According to PBEsol, NaH₂As₃O₉ in P1̄, triclinic ((001) biaxial strain, ε = +0.5%) has a lattice constant a of 7.284 Å, a lattice constant b of 7.599 Å, a lattice constant c of 7.931 Å, a density of 3.699 g/cm³, a mean distance to the nearest neighbour of 1.565 Å and a shortest distance from O to its first shell of neighbours of 1.011 Å. When NaH2As3O9 (P-1) is measured, a = 7.167, b = 7.575, c = 7.85 Å (diffraction structure determination, on the paper's own axes).
According to PBE, Na₈InHg₃Pb₄ in P6̄m2, hexagonal ((0001) biaxial strain, ε = -1.5%) has a volume of 29.7 Å³/atom.
At the PET-OMAD-S (machine-learned potential) level, ordered ZrTa₀.₅Nb₀.₅Si₂ in P2/m, monoclinic ((100) biaxial strain, ε = -1%) shows a volume of 17.6 Å³/atom.
At the optB88-vdW level, Ba₂ZrSnO₆ in Fm3̄m, cubic shows an energy of formation of -3.21 eV/atom.